{"formula": "P-AuBr", "case": "2D form, 4 layers", "xc": "PBE+D3", "effective mass of electrons [m0]": 0.73}
{"formula": "WPt", "sg": "P4/mmm", "case": "neutral W vacancy, 32-atom cell", "xc": "DFT-PBE", "average outward breathing displacement of the defect's nearest neighbours [Å]": -0.013, "maximum change in position of a host atom [Å]": 0.044}
{"formula": "(110) orthorhombic Ga2PAs surface", "sg": "Pmc2_1", "case": "6.9 Å film", "measured": "GaP0.5As0.5 (alloy, F-43m): smallest direct gap = 2.04 eV (polycrystal, 1e+17 carriers per cm³, 300 K, electroreflectance)", "xc": "RPBE", "computed minimum vertical band gap [eV]": 1.554}
{"formula": "Y2Re2AlSb", "sg": "Amm2", "case": "(010) surface, 6.3 Å film", "xc": "DFT-PBE", "D(E) averaged from about 0.2 eV below to about 0.2 eV above E_F [states/eV per atom]": 0.722}
{"formula": "cubic LiH", "sg": "Fm-3m", "measured": "static permittivity = 12.9", "xc": "DFT-PBE", "static dielectric constant κ": 15}
{"formula": "(10-10) trigonal YSc2N3 surface", "sg": "P-3m1", "case": "5.6 Å film", "xc": "DFT-PBE", "D(E) averaged from about 0.2 eV below to about 0.2 eV above E_F [states/eV per atom]": 0.477}
{"formula": "β-MgCl2", "sg": "P-3m1", "case": "neutral Mg vacancy, under +1% of biaxial strain in the (0001) plane, 27-atom cell, Mg-rich", "xc": "MACE-MPA-0+D3(BJ) (machine-learned potential)", "energy of formation [eV]": 7.1}
{"formula": "trigonal Ta6CN2", "sg": "P-31m", "xc": "PET-OMat-S (machine-learned potential)", "VRH shear modulus G [GPa]": 115.7, "modulus of elasticity (Hill average) [GPa]": 304.4, "c11 [GPa]": 407.0, "c12 [GPa]": 202.2, "c13 [GPa]": 207.5, "c33 [GPa]": 434.7}
{"formula": "Fe4CoNi3", "sg": "Cmmm", "xc": "DFT-PBEsol", "E_f [eV atom⁻¹]": 0.0}
{"formula": "(10-10) hcp Y surface", "case": "12.5 Å film", "measured": "Y (hcp, P63/mmc): work function = 3.1 eV (polycrystal)", "xc": "DFT (r2SCAN)", "electron work function [eV]": 3.4}
{"formula": "monoclinic Al3GaIn2As6", "sg": "C2/m", "case": "neutral In vacancy, 36-atom cell, from the pure elements", "xc": "DFT (r2SCAN)", "energy of formation [eV]": 0.9}
{"formula": "(11-20) hexagonal CuNi surface", "sg": "P-6m2", "case": "4.9 Å film", "xc": "PET-OMat-S (machine-learned potential)", "E_surf [J m-2]": 2.1}